{"compound": "alpha-Ta", "system": "uniaxially strained by +1% along [001]", "method": "LDA", "Drude plasma energy ħω_p along the c axis [eV]": 8.876, "direction-averaged ρλ [10⁻¹⁶ Ω m²]": 4.188, "ρλ figure of merit for basal-plane transport [10⁻¹⁶ Ω m²]": 4.147, "ρ0λ along c [10⁻¹⁶ Ω m²]": 4.271, "measured": "unstrained Ta (Im-3m): plasma energy 7.2 eV (295 K, Drude fit)"}
{"compound": "PdCoO₂", "space_group": "No. 166", "system": "constrained to the RhPdO₂ lattice", "method": "r²SCAN", "remark": "doubtful: two programs disagree under PBEsol", "Drude plasma energy ħω_p along the c axis [eV]": 0.386, "ρ0λ along c [10⁻¹⁶ Ω m²]": 1630, "measured": "unstrained PdCoO2 (R-3m): plasma energy 0.285 eV (single crystal, along c, 295 K, polarized reflectance)"}
{"compound": "PdV₂N", "space_group": "No. 166", "method": "r²SCAN", "remark": "doubtful", "Drude plasma energy ħω_p along the c axis [eV]": 3.854, "ρ0λ along c [10⁻¹⁶ Ω m²]": 12.78}
{"compound": "CdAu₂Sr", "space_group": "No. 166", "system": "constrained to the SrAu₂In lattice", "method": "GGA-PBEsol", "remark": "doubtful", "Drude plasma energy ħω_p along the c axis [eV]": 3.778, "ρ0λ along c [10⁻¹⁶ Ω m²]": 28.04}
{"compound": "PtIrW₂", "space_group": "No. 139", "method": "GGA-PBEsol", "Drude plasma energy ħω_p along the c axis [eV]": 5.384, "direction-averaged ρλ [10⁻¹⁶ Ω m²]": 8.667, "ρλ figure of merit for basal-plane transport [10⁻¹⁶ Ω m²]": 7.485, "ρ0λ along c [10⁻¹⁶ Ω m²]": 12.67, "energy per atom referenced to the Pmm2 structure [meV atom⁻¹]": 49.61, "polycrystalline Poisson's ratio ν (Hill average)": 0.263}
{"compound": "PtAgMo", "space_group": "No. 107", "method": "GGA-PBEsol", "remark": "doubtful", "Drude plasma energy ħω_p along the c axis [eV]": 4.622}
{"compound": "Al₃NiCoRu", "space_group": "No. 99", "system": "-1% isotropic strain within the (001) plane", "method": "GGA-PBEsol", "remark": "doubtful", "Drude plasma energy ħω_p along the c axis [eV]": 3.452}
{"compound": "Au₂NiSc₃", "space_group": "No. 123", "method": "GGA-PBEsol", "remark": "doubtful", "Drude plasma energy ħω_p along the c axis [eV]": 4.666}